Calculated properties

Compound & Space group & System & Method & Remark & Result & experimental value \\
\hline
β-NaS & P63/mmc & +2% biaxial strain in the (0001) plane & PBE+D3(BJ) & - & me* 0.58 m_e & - \\
PbSb2Te4 & - & sheet & HSEsol & - & theoretical bandgap 1.11 eV & - \\
Al₂CoNb & P4/mmm & +0.75% shear strain between [110] and [001] & DFT-PBEsol & - & mean NN distance 2.702 Å; shortest center-to-vertex distance in the Al coordination polyhedron 2.702 Å; longest Al–neighbour distance in the first coordination sphere 2.717 Å & - \\
LuVIn & Fmm2 & - & DFT-PBE & - & net spin moment 0.00 Bohr magnetons per atom & - \\
ordered In₀.₇₅Ga₀.₂₅N & P3m1 & +1.5% biaxial strain in the (0001) plane, other dimensions held & DFT-PBEsol & - & mean NN distance 2.092 Å; shortest center-to-vertex distance in the Ga coordination polyhedron 1.941 Å; longest Ga–neighbour distance in the first coordination sphere 2.094 Å & - \\
Mg₃Pb₅S₇Se & R3m & - & DFT-r2SCAN & doubtful: the gap is so narrow that the bands may be inverted & hole conductivity effective mass (directional harmonic mean) 0.231 m_e & - \\
NaCl-type barium telluride & - & - & DFT-PBEsol & - & density ρ 5.199 g/cm3; mean NN distance 3.485 Å; lattice parameter a 6.969 Å; mean bond length between the Te site and its 6 nearest neighbours 3.485 Å & density 5.13 g/cm³ (298 K), a = 6.99 Å (rock-salt, 298 K) \\
CN₄Ti₄V & Immm & - & DFT-r2SCAN & - & heat of formation -1.67 eV/atom & - \\
ordered PbS₀.₅Se₀.₅ & P4/mmm & +2.4% biaxial strain in the (001) plane, other dimensions held & PET-MAD-S 1.6 (machine-learned potential) & - & strain-induced change in total energy 12.84 meV atom⁻¹; direction-averaged in-plane stress σip (positive for tension) 2.844 GPa & - \\
ordered AlSb₀.₈As₀.₂ & I-4 & - & DFT-PBEsol & - & c13 42.77 GPa; c33 85.23 GPa; c44 39.31 GPa; Poisson's ratio (Hill) 0.272; estimated Vickers hardness (empirical correlation) 4.632 GPa; longitudinal sound speed in the polycrystalline material 4.845 km s⁻¹ & - \\
Pt₃Ta & Pmmn & - & LDA (VWN) & - & theoretical bandgap 0.00 eV & - \\
BGaN₂ & P-62m & - & DFT-PBEsol & - & theoretical bandgap 2.23 eV & - \\
Ge₂Sb₂Se₅ & P-3m1 & - & DFT-r2SCAN & - & theoretical direct band gap 0.338 eV & - \\
CHf₄N₂ & Cmme & at 2.5 GPa & DFT-r2SCAN & - & mean atomic volume 13.3 Å³/atom & - \\
GaBP2 & P3m1 & +1% uniaxial strain along [0001] & PET-MAD-S 1.6 (machine-learned potential) & - & frequency of the lowest Γ-point optical mode (negative values denote imaginary frequencies) 137.5 cm⁻¹ & - \\
CdN₂Si & P-6m2 & - & PBE+D2 & - & theoretical bandgap 0.00 eV & - \\
N₆Nb₂Ta₃V & P3 & - & DFT-PBE & - & heat of formation -1.11 eV/atom & - \\
hafnium tetrachloride & P2/c & - & optB88-vdW & - & theoretical direct band gap 3.876 eV & - \\
BC₃CoSc₃ & Cm & -1.5% uniaxial strain along [100] & DFT (LDA) & - & DOS near EF (about ±0.2 eV) 0.507 states/eV per atom; strain-induced change in total energy 2.420 meV atom⁻¹; applied uniaxial stress (σ > 0 for tension) -4.248 GPa & - \\
CuNaSe & P4/nmm & +2.4% biaxial strain in the (110) plane, other dimensions held & DFT-PBE & without LO-TO splitting & highest optical phonon frequency at Γ 167 cm⁻¹ & - \\
As₂CoEuMn & I-4m2 & +2.4% uniaxial strain along [110], other dimensions held & SevenNet-0 (machine-learned potential) & - & strain-induced change in total energy 3.696 meV atom⁻¹; applied uniaxial stress (σ > 0 for tension) 2.698 GPa & - \\
BST50 & Pmm2 & +1.5% uniaxial strain along [100] & vdW-DF-cx & doubtful & hole conductivity effective mass (directional harmonic mean) 1.152 m_e & - \\
gallium phosphide & R-3m & -2.4% biaxial strain in the (10-10) plane & DFT-PBE & - & hole conductivity effective mass (directional harmonic mean) 0.221 m_e; strain-induced change in total energy 13.45 meV atom⁻¹; direction-averaged in-plane stress σip (positive for tension) -4.284 GPa & unstrained GaP (F-43m): hole mass 0.6 m_e (single value) \\
TiW & P2₁/m & +0.5% biaxial strain in the (001) plane & DFT-PBEsol & - & lattice parameter a 2.759 Å; lattice parameter b 4.485 Å; unit cell dimension c 5.201 Å; density ρ 12.17 g/cm3; mean NN distance 2.692 Å; shortest center-to-vertex distance in the W coordination polyhedron 2.685 Å & - \\
LaLuO₈Ta₂ & C2 & +2% biaxial strain in the (001) plane, other dimensions held & DFT-PBE & - & direction-averaged in-plane stress σip (positive for tension) 5.125 GPa & - \\
ordered Ge₀.₇Si₀.₃ & R3m & - & DFT-PBE & - & lattice parameter a 4.003 Å; unit cell dimension c 48.98 Å; density ρ 4.344 g/cm3; mean NN distance 2.431 Å; shortest center-to-vertex distance in the Ge coordination polyhedron 2.427 Å; longest Ge–neighbour distance in the first coordination sphere 2.492 Å & - \\
GeMg₄N₈Si₂Sn & P1 & - & PET-OMat-S (machine-learned potential) & - & heat of formation -0.86 eV/atom & - \\
Ga₂InP₃ & P3m1 & - & DFT (LDA) & - & heat of formation -0.30 eV/atom & - \\
GeO₆SiSn & P2 & - & DFT-r2SCAN & - & me* 0.50 m_e & - \\
C₅Hf₄W & R-3m & -0.5% biaxial strain in the (0001) plane & MACE-MPA-0 (machine-learned potential) & - & strain-induced change in total energy 1.157 meV atom⁻¹; direction-averaged in-plane stress σip (positive for tension) -3.086 GPa & - \\
WMo3Te8 & Imm2 & -2.25% uniaxial strain along [100], other dimensions held & rev-vdW-DF2 & - & strain-induced change in total energy 5.640 meV atom⁻¹; applied uniaxial stress (σ > 0 for tension) -3.175 GPa & - \\
WC-type NbN & P-6m2 & - & DFT-r2SCAN & - & mean atomic volume 10.9 Å³/atom & volume 10.44 Å³/atom (diffraction) \\